crystal & space group & system & lab value & functional & result \\
\hline
K$_{2}$NaH$_{2}$F & Cm & +2.4% biaxial strain in the (001) plane & - & DD-RSH-CAM & calculated bandgap energy 6.38 eV \\
TaV$_{3}$CN & Imm2 & - & - & r²SCAN & density of electronic states g(E) within roughly 0.2 eV on either side of the Fermi level 0.730 states/eV per atom; ħω_p (directional average) 3.471 eV; direction-averaged resistivity scaling figure of merit (ρ$_{0λ}$) 12.33 10⁻¹⁶ Ω m² \\
NbVMo$_{2}$Se$_{8}$ & Pmm2 & - & - & rVV10 & calculated bandgap energy 0.00 eV \\
Co$_{9}$AlGa$_{2}$ & Immm & - & - & GGA-PBEsol & excess enthalpy over a mechanical mixture of Fm$\bar{3}$m Co$_{3}$Al and Fm$\bar{3}$m Co$_{3}$Ga -1.171 meV/atom; Voigt-Reuss-Hill Poisson ratio ν$_{VRH}$ 0.354; v$_{L}$ (polycrystal) 5.838 km/s; S-wave velocity of the polycrystalline material 2.776 km/s; Debye characteristic temperature from elastic data 417.7 K \\
Pd4S & P-421c & +1% uniaxial strain along [110] & - & SevenNet-l3i5 (machine-learned potential) & strain energy per atom 0.449 meV/atom; applied uniaxial stress (σ > 0 for tension) 0.957 GPa \\
Al$_{4}$As$_{3}$Sb & R3m & - & - & r²SCAN & calculated bandgap energy 0.98 eV \\
Sc2Mn2RuSn & C2/m & - & - & GGA-PBEsol & mean atomic volume 15.7 Å3/atom \\
wurtzite-derived zinc antimony nitride & - & - & Zn2SbN3 (alloy, P63mc): band gap 1.55 eV (film, 4.25 K, near-band-edge photoluminescence) & r²SCAN & calculated lowest direct bandgap 0.648 eV \\
Zr3Sc3Ru2Pd4 & I4/mmm & +0.8% biaxial strain in the (110) plane & - & r2SCAN+SOC & density of electronic states g(E) within roughly 0.4 eV on either side of the Fermi level 0.637 states/eV per atom; strain energy per atom 1.883 meV/atom; average in-plane normal stress (+ tensile, − compressive) 1.890 GPa \\
Be$_{2}$HgZnS$_{4}$ & P3m1 & - & - & r²SCAN & enthalpy of formation -0.82 eV atom⁻¹ \\
Sr2CaPbTe4 & P2/m & - & - & GGA-PBEsol & lowest zone-centre optic mode frequency (negative when imaginary) 39.40 cm-1; average ε$_{∞}$ 8.154; orientationally averaged refractive index in the long-wavelength limit 2.856 \\
Rb2HfIBr5 & I4mm & +1.5% shear strain between [110] and [001] & - & GLLB-SC & calculated lowest direct bandgap 4.491 eV \\